DFT results

Task: estimate the PET-OMat-S (machine-learned potential) result for Ti3V2CN4 (R-3m).
Answer: ΔHf -1.37 eV atom⁻¹

Q: What does GGA-PBEsol give for CdZnTeSe (R3m) (+1.2% shear strain between [1-100] and [0001])?
A: The ⟨dNN⟩ is 2.536 Å, the shortest bond length from Te to its first coordination sphere is 2.629 Å and the largest Te–ligand distance in the first coordination shell is 2.803 Å.

Q: What does GGA-PBEsol give for alpha-quartz silica (-1.2% biaxial strain in the (0001) plane) (remark: without LO-TO splitting)?
A: The top zone-centre optical mode is 1137 cm-1.
In experiments on unstrained SiO2 (P3221), the highest zone-centre phonon is 1157 cm⁻¹ (1.5 K, infrared reflectivity fit).

Q: What does LDA give for InAlO3 (P63/mmc)?
A: The calculated direct band gap is 2.589 eV.

Q: What does RPBE give for CrVO4-type ferric vanadate (+2.25% shear strain between [001] and [010]) (remark: not the ground state)?
A: The magnetic moment per atom is 0.83 μ_B/atom.

Q: What does MACE-MPA-0 (machine-learned potential) give for InBO3 (Pmmn)?
A: The ΔHf is -2.06 eV atom⁻¹.

Task: estimate the GGA-PBEsol result for Al₃P₂As (P3m1) (on the lattice of Ga3P2As) (remark: without LO-TO splitting).
Answer: top zone-centre optical mode 442 cm-1

Task: estimate the GGA-PBEsol result for Ti2WAl5 (Pmm2) (+2% biaxial strain in the (001) plane, other dimensions held).
Answer: ⟨dNN⟩ 2.725 Å, shortest bond length from Al to its first coordination sphere 2.690 Å and largest Al–ligand distance in the first coordination shell 2.983 Å

Q: What does LDA give for In₂Al₂N₃P (Pmm2) (-1.5% uniaxial strain along [100])?
A: The largest N–ligand distance in the first coordination shell is 2.168 Å and the average transverse strain is 0.509 %.

Task: estimate the r²SCAN result for cubic dicalcium silicide.
Answer: shear modulus (VRH average) 27.45 GPa, E_VRH 66.80 GPa, elastic stiffness c11 88.91 GPa, elastic stiffness c12 14.51 GPa and elastic stiffness c44 22.35 GPa

Q: What does PBE0 give for HfSi₂N₄ (Imma)?
A: The calculated band gap is 2.55 eV.

Q: What does LDA give for thallium(I) chloride (Cmcm)?
A: The calculated direct band gap is 2.137 eV.
Measurements on TlCl (Pm-3m) find a smallest direct gap of 3.42 eV.

Q: What does MACE-MPA-0+D3(BJ) (machine-learned potential) give for Cs2CdS2O6 (R-3m) (at 1.5 GPa)?
A: The volume is 17.5 Å3/atom.

Q: What does r²SCAN give for Nb₅Al₂C₃ (R3̄m)?
A: The ΔHf is -0.66 eV atom⁻¹.

Q: What does GGA-PBEsol give for BaPbFeBiO₆ (F4̄3m) (spins ferromagnetic)?
A: The lattice constant a is 8.207 Å, the crystal density is 8.476 g/cm3 and the ⟨dNN⟩ is 2.119 Å.

Task: estimate the MACE-MPA-0 (machine-learned potential) result for CdZnSn₂O₆ (R3) (R3 order with 100% unlike pairs).
Answer: volume 12.3 Å3/atom